First-principles data

Formula	Space group	Case	Method	Remark	Result	expt.
Si8C7Ge	Pm	(100) in-plane biaxial strain of +1%	DFT (PBEsol)	-	lattice parameter a 5.526 Å; unit-cell parameter b 3.156 Å; lattice parameter c 10.78 Å; theoretical density 3.423 g/cm^3; mean nearest-neighbour (NN) spacing 1.922 Å; shortest C–neighbor distance in the first coordination shell 1.862 Å	-
Cu3AsS4	Pmn21	+0.8% biaxial strain in the (001) plane	DFT (r2SCAN)	-	lattice parameter a 7.430 Å; unit-cell parameter b 6.455 Å; lattice parameter c 6.099 Å; theoretical density 4.471 g/cm^3; mean nearest-neighbour (NN) spacing 2.260 Å; shortest S–neighbor distance in the first coordination shell 2.240 Å	Cu3AsS4 (Pmn21): a = 7.426, b = 6.452, c = 6.163 Å (diffraction, on the paper's own axes); unstrained Cu3AsS4 (enargite, Pmn21): density 4.4 g/cm³ (specific gravity)
Mo3FeN4	P2/m	-1.5% uniaxial strain along [010]	DFT (PBE)	-	lattice parameter a 4.968 Å; unit-cell parameter b 2.802 Å; lattice parameter c 5.604 Å; theoretical density 8.509 g/cm^3; mean nearest-neighbour (NN) spacing 2.133 Å; shortest N–neighbor distance in the first coordination shell 2.123 Å	-
B20 CoSi	P213	+0.8% biaxial strain in the (111) plane	DFT (PBEsol)	-	lattice parameter a 4.401 Å; theoretical density 6.780 g/cm^3; mean nearest-neighbour (NN) spacing 2.304 Å; shortest Si–neighbor distance in the first coordination shell 2.287 Å; distance from Si to its farthest first-shell neighbor 2.740 Å; perpendicular strain ε_⊥ along the (111) normal -0.579 %	unstrained CoSi (B20, P213): a = 4.444 Å; unstrained CoSi (cubic, P213): density 6.65 g/cm³
YScN2	P3m1	(0001) in-plane biaxial strain of +1%	DFT (PBEsol)	-	lattice parameter a 3.336 Å; lattice parameter c 16.09 Å; theoretical density 5.201 g/cm^3; mean nearest-neighbour (NN) spacing 2.332 Å; shortest Sc–neighbor distance in the first coordination shell 2.300 Å; distance from Sc to its farthest first-shell neighbor 2.306 Å	-
W2SSe3	P3m1	-0.5% uniaxial strain along [1-100]	PBE+D3(BJ)	-	lattice parameter a 3.232 Å; lattice parameter c 12.62 Å; theoretical density 9.230 g/cm^3; mean nearest-neighbour (NN) spacing 2.489 Å; shortest W–neighbor distance in the first coordination shell 2.415 Å; distance from W to its farthest first-shell neighbor 2.536 Å	-
Ca2TiVO6	P4/mmm	-	DFT (PBEsol)	doubtful	lattice parameter a 5.377 Å; lattice parameter c 3.802 Å; theoretical density 4.154 g/cm^3; mean nearest-neighbour (NN) spacing 2.045 Å	-
LiNa2CuSe2	P-6m2	-	DFT (PBEsol)	-	lattice parameter a 4.150 Å; lattice parameter c 7.913 Å; theoretical density 3.860 g/cm^3; mean nearest-neighbour (NN) spacing 2.629 Å	-
SnSi3C2Ge2	Cm	(001) in-plane biaxial strain of -0.5%	DFT (r2SCAN)	-	lattice parameter a 11.58 Å; unit-cell parameter b 3.603 Å; lattice parameter c 6.349 Å; theoretical density 4.725 g/cm^3; mean nearest-neighbour (NN) spacing 2.055 Å; shortest Si–neighbor distance in the first coordination shell 1.889 Å	-
RuIr5	C2/m	-2.4% uniaxial strain along [001]	DFT (r2SCAN)	-	lattice parameter a 4.689 Å; unit-cell parameter b 8.193 Å; lattice parameter c 4.581 Å; theoretical density 21.15 g/cm^3; mean nearest-neighbour (NN) spacing 2.662 Å; shortest Ru–neighbor distance in the first coordination shell 2.660 Å	-
BaTaO3	Pm-3m	(111) in-plane biaxial strain of +1.5%	DFT (PBE)	-	lattice parameter a 4.142 Å; theoretical density 8.563 g/cm^3; mean nearest-neighbour (NN) spacing 2.237 Å; shortest Ba–neighbor distance in the first coordination shell 2.901 Å; distance from Ba to its farthest first-shell neighbor 2.957 Å; perpendicular strain ε_⊥ along the (111) normal -1.415 %	-
GeSiO4	Cmmm	(001) in-plane biaxial strain of -1.5%	DFT (PBEsol)	-	lattice parameter a 5.971 Å; unit-cell parameter b 6.037 Å; lattice parameter c 2.810 Å; theoretical density 5.399 g/cm^3; mean nearest-neighbour (NN) spacing 1.795 Å; shortest Si–neighbor distance in the first coordination shell 1.767 Å	-
In3GaSe4	P3m1	-	PBE+D3(BJ)	-	lattice parameter a 3.967 Å; lattice parameter c 32.92 Å; theoretical density 5.405 g/cm^3; mean nearest-neighbour (NN) spacing 2.617 Å	-
TiSn3S4Se4	Cm	-	DFT (r2SCAN)	-	lattice parameter a 12.64 Å; unit-cell parameter b 7.569 Å; lattice parameter c 7.395 Å; theoretical density 4.744 g/cm^3; mean nearest-neighbour (NN) spacing 2.552 Å; lattice angle β of the conventional cell 123.0 degrees	-
ZrMoP2	Imm2	-	DFT (PBEsol)	-	lattice parameter a 3.247 Å; unit-cell parameter b 3.405 Å; lattice parameter c 11.55 Å; theoretical density 6.481 g/cm^3; mean nearest-neighbour (NN) spacing 2.492 Å; shortest P–neighbor distance in the first coordination shell 2.431 Å	-
VNbO4	Cmmm	-	DFT (PBE)	-	lattice parameter a 6.624 Å; unit-cell parameter b 6.731 Å; lattice parameter c 3.002 Å; theoretical density 5.158 g/cm^3; mean nearest-neighbour (NN) spacing 2.000 Å; shortest V–neighbor distance in the first coordination shell 1.990 Å	-
rock-salt AgCl	Fm-3m	-	DFT (PBEsol)	-	lattice parameter a 5.445 Å; theoretical density 5.898 g/cm^3; mean nearest-neighbour (NN) spacing 2.722 Å; shortest Ag–neighbor distance in the first coordination shell 2.722 Å; distance from Ag to its farthest first-shell neighbor 2.722 Å	a = 5.549 Å (298 K), density 5.6 g/cm³ (cerargyrite)
clinopyroxene MgGeO3	-	-	DFT (PBEsol)	-	lattice parameter a 9.604 Å; unit-cell parameter b 8.935 Å; lattice parameter c 5.172 Å; theoretical density 4.415 g/cm^3; lattice angle β of the conventional cell 100.7 degrees	a = 9.604, b = 8.937, c = 5.16 Å (298 K, X-ray powder diffraction, on the paper's own axes); MgGeO3 (ilmenite, R-3): density 4.97 g/cm³
Nb2CN	Pmmn	+1% axial strain in the [001] direction	DFT (PBEsol)	-	lattice parameter a 3.111 Å; unit-cell parameter b 4.393 Å; lattice parameter c 6.337 Å; theoretical density 8.121 g/cm^3; mean nearest-neighbour (NN) spacing 2.184 Å; shortest Nb–neighbor distance in the first coordination shell 2.180 Å	-
KLiNb2O6	R3	-	DFT (PBE)	-	lattice parameter a 5.357 Å; lattice parameter c 18.80 Å; theoretical density 3.496 g/cm^3; mean nearest-neighbour (NN) spacing 1.989 Å; shortest K–neighbor distance in the first coordination shell 2.718 Å; distance from K to its farthest first-shell neighbor 2.866 Å	-
Ge2SiN4	P21/m	+2% axial strain in the [100] direction	DFT (PBEsol)	-	lattice parameter a 8.072 Å; unit-cell parameter b 3.027 Å; lattice parameter c 7.928 Å; theoretical density 4.552 g/cm^3; mean nearest-neighbour (NN) spacing 1.787 Å; shortest Si–neighbor distance in the first coordination shell 1.736 Å	-
ZrTiGeSi3	C2	-2% biaxial strain in the (001) plane	DFT (PBE)	-	lattice parameter a 4.927 Å; unit-cell parameter b 8.426 Å; lattice parameter c 5.083 Å; theoretical density 5.316 g/cm^3; mean nearest-neighbour (NN) spacing 2.625 Å; shortest Ti–neighbor distance in the first coordination shell 2.651 Å	-
LiTiV2O6	Cm	-	DFT (PBEsol)	-	lattice parameter a 12.38 Å; unit-cell parameter b 2.934 Å; lattice parameter c 5.853 Å; theoretical density 4.069 g/cm^3; mean nearest-neighbour (NN) spacing 1.930 Å; lattice angle β of the conventional cell 103.9 degrees	-
Mo2Re	Fmmm	-	DFT (PBEsol)	-	lattice parameter a 3.101 Å; unit-cell parameter b 4.407 Å; lattice parameter c 13.22 Å; theoretical density 13.90 g/cm^3; mean nearest-neighbour (NN) spacing 2.687 Å; shortest Mo–neighbor distance in the first coordination shell 2.687 Å	-
SnO2	R32	-	DFT (PBE)	-	lattice parameter a 9.508 Å; lattice parameter c 9.307 Å; theoretical density 3.091 g/cm^3; mean nearest-neighbour (NN) spacing 1.962 Å; shortest interatomic distance involving Sn 1.956 Å	SnO2 (cassiterite, P42/mnm): density 6.992 g/cm³ (299 K, X-ray diffraction)
LaNi4Cu2Al6	Immm	-	DFT (PBE)	-	lattice parameter a 4.991 Å; unit-cell parameter b 8.550 Å; lattice parameter c 8.819 Å	-
Sr2HfZrO6	P4/mmm	at 2.5 GPa	DFT (PBEsol)	-	lattice parameter a 4.095 Å; lattice parameter c 8.192 Å; theoretical density 6.539 g/cm^3; mean nearest-neighbour (NN) spacing 2.212 Å; shortest Hf–neighbor distance in the first coordination shell 2.035 Å; distance from Hf to its farthest first-shell neighbor 2.047 Å	-
Ta2Nb2AsP3	Cm	(010) in-plane biaxial strain of -2.4%	DFT (PBEsol)	-	lattice parameter a 11.56 Å; unit-cell parameter b 3.408 Å; lattice parameter c 6.548 Å; theoretical density 9.609 g/cm^3; mean nearest-neighbour (NN) spacing 2.501 Å; shortest Nb–neighbor distance in the first coordination shell 2.481 Å	-
LaAgSeTe	R3m	-	PBE+D3(BJ)	-	lattice parameter a 4.574 Å; lattice parameter c 18.22 Å; theoretical density 6.842 g/cm^3; mean nearest-neighbour (NN) spacing 2.883 Å	-
Fe5Ni	Cmmm	-1.5% biaxial strain in the (001) plane	DFT (PBE)	-	lattice parameter a 3.982 Å; unit-cell parameter b 8.516 Å; lattice parameter c 4.093 Å; theoretical density 8.085 g/cm^3; mean nearest-neighbour (NN) spacing 2.443 Å; shortest Ni–neighbor distance in the first coordination shell 2.446 Å	-
Ti8C5	R-3m	+0.75% axial strain in the [0001] direction	DFT (PBE)	-	lattice parameter a 6.126 Å; lattice parameter c 14.99 Å; theoretical density 4.530 g/cm^3; mean nearest-neighbour (NN) spacing 2.117 Å; shortest Ti–neighbor distance in the first coordination shell 2.107 Å; distance from Ti to its farthest first-shell neighbor 2.168 Å	unstrained Ti8C5 (trigonal ordered, R-3m): a = 6.115, c = 14.9 Å
CoPtSi2	P4/mmm	-	DFT (PBEsol)	-	lattice parameter a 2.865 Å; lattice parameter c 5.976 Å; theoretical density 10.50 g/cm^3; mean nearest-neighbour (NN) spacing 2.466 Å	-